Compound	Symmetry	Case	Functional	Remark	Result	experiment
Cu₅Ti₅Ta₄NbO₂₅	#12	-	DFT-r2SCAN	-	average volume per atom 14.3 Å³ per atom	-
LaV2Cu2	Pmmm	-	DFT-r2SCAN	-	maximum local magnetic moment 1.72 Bohr magnetons; μ0M 0.00 T; abs(P(EF)) 0.00 %	-
Ga₂TaSe₅	#2	-	r2SCAN+rVV10	-	heat of formation -0.70 eV/atom	-
La7Mo7O30	R-3	(10-10) surface	r2SCAN+U	-	surface energy γ 0.53 J m⁻²	-
Fe9F31	P1	-	r2SCAN+U	-	volumetric mass density 3.43 g cm⁻³; signed distance to the hull of all other phases (positive above) 42 meV atom⁻¹	-
Mg2NiP2	Pnma	-	r2SCAN+rVV10	-	heat of formation -0.49 eV/atom	-
Ca₂AlVO₆	#14	-	DFT-HSE06	-	calculated bandgap 2.99 eV	-
Ag₂CuF₆	#48	-	DFT-r2SCAN	-	average volume per atom 14.2 Å³ per atom	-
PtGaAl	P4/nmm	pH: 7	a Pourbaix diagram (r2SCAN, with tabulated energies of ions and oxides)	-	thermodynamic driving force for aqueous decomposition at pH 7 and a potential of 1.23 V 3.97 eV/atom; fraction of atoms, not counting oxygen and hydrogen, that pass into solution or the gas phase at pH 7 and a potential of 1.23 V 0.00 %; V(O-containing solid products)/V(parent) at pH 7, E = 1.23 V 2.0	-
CuSnCl₃	#161	(101̄1) surface	DFT-r2SCAN	-	surface energy γ 0.10 J m⁻²	-
CoGeS3	C2221	-	DFT-r2SCAN	-	heat of formation -0.44 eV/atom	-
BiMnO(BO3)	Pnma	-	r2SCAN+U	-	volumetric mass density 6.04 g cm⁻³; signed distance to the hull of all other phases (positive above) 27 meV atom⁻¹	-
NiIn₃O₆	#148	-	r2SCAN+U	-	volumetric mass density 6.97 g cm⁻³; signed distance to the hull of all other phases (positive above) 70 meV atom⁻¹; DOS at EF 0.07 per eV per atom	-
Ti3BC2	Cmcm	-	DFT-r2SCAN	-	total magnetic moment per atom 0.00 Bohr magnetons per atom	-
Na3FeN2	Ia-3	-	DFT-r2SCAN	-	maximum local magnetic moment 3.37 Bohr magnetons; μ0M 0.00 T; E(lowest non-FM order) − E(FM) -452 meV per magnetic atom	-
ordered Sn₀.₈Si₀.₂	#147	-	DFT-r2SCAN	-	volumetric mass density 5.24 g cm⁻³; signed distance to the hull of all other phases (positive above) 86 meV atom⁻¹; cohesive energy Ec 3.46 eV/atom; DOS at EF 0.12 per eV per atom	-
C-type gallium metaphosphate	#9	-	DFT-r2SCAN	-	average volume per atom 11.8 Å³ per atom	-
Mn₂CoGe	#119	-	LDA, by the generalised Bloch theorem	-	spin-spiral energy gain over the lowest collinear state from the generalized Bloch theorem 4.2 meV per magnetic atom; spin-spiral wavelength λ (generalised Bloch theorem) 18 Å	-
MnTaNb₂S₆	#164	-	r2SCAN+rVV10	the magnetic order is undecided	total magnetic moment per atom 0.00 Bohr magnetons per atom	-
manganese monotelluride (MnTe)	#129	-	r2SCAN+rVV10	-	shear modulus of elasticity 14 GPa; Young's modulus 33 GPa	MnTe (F-43m): Young's modulus 34 GPa (film, nanoindentation on the)
Nb₂Fe	#74	-	DFT-r2SCAN	-	heat of formation 0.08 eV/atom	-
InCrMo₂O₆	#146	-	r2SCAN+U	-	calculated bandgap 2.82 eV	-
Cr₂GeTe₃	#194	-	r2SCAN+rVV10	-	total magnetic moment per atom 1.33 Bohr magnetons per atom	-
Sr₅V₆O₁₈	#65	double counting: following, bands: r2scan, kelvin: 600	r2SCAN+DMFT at 600 K, paramagnetic	-	DMFT gap in the paramagnetic phase 0.0 eV; m*/m_DFT from DMFT 1.42; maximum root-mean-square z component of the instantaneous local moment in DMFT 1.51 Bohr magnetons	-